We ran r2SCAN on rhombohedral Be1 S1 Te3 Zn3 in #160 and found that its CBM effective mass is 0.26 m_e.
When orthorhombic sodium hexafluorohafnate (Na2HfF6) in #71 is calculated with r2SCAN-L, the CBM effective mass is 4.39 m_e.
When MgTiGa2 in P4/mmm is calculated with PBEsol, the lowest zone-center optical phonon frequency (negative if imaginary) is 146.0 cm^-1.
When CdI2-type silicon disulfide in #164 is calculated with HSE06+D3(BJ), the calculated E_g is 2.2 eV.
We ran TASK on tetragonal Hg1 O6 Sn2 Zn3 in #99 and found that its N(E) within ~0.4 eV of E_F is 0.162 states/eV per atom.
When Ti5Ga3 in Cmmm is calculated with r2SCAN, the N(E) within ~0.2 eV of E_F is 0.850 states/eV per atom.
We ran PET-OMat-S (machine-learned potential) on monoclinic Eu1 In2 Ni2 in #12 and found that its lowest zone-center optical phonon frequency (negative if imaginary) is 72.48 cm^-1.
When cubic calcium metasilicate perovskite in #221 (-0.75% biaxial strain in the (001) plane) is calculated with r2SCAN, the cell volume per atom is 9 Å³ per atom. As measured, unstrained CaSiO3 (P-1) has a volume of 12.56 Å³/atom (diffraction).
We ran PBEsol on AgCuIn2S4 in P1 and found that its E − E(I-42m ordering) is 28.93 meV per atom.
We ran rVV10 on triclinic C24H20ClNO2Se2 in #2 and found that its lowest zone-center optical phonon frequency (negative if imaginary) is 21.54 cm^-1.
When trigonal Pb5 Se6 Sn1 in #164 is calculated with B3LYP, the calculated lowest direct band-gap energy E_dir is 1.061 eV.
When Pd3SeS5 in R3 (-1% biaxial strain in the (0001) plane) is calculated with HSE06+D3(BJ), the N(E) within ~0.2 eV of E_F is 0.152 states/eV per atom.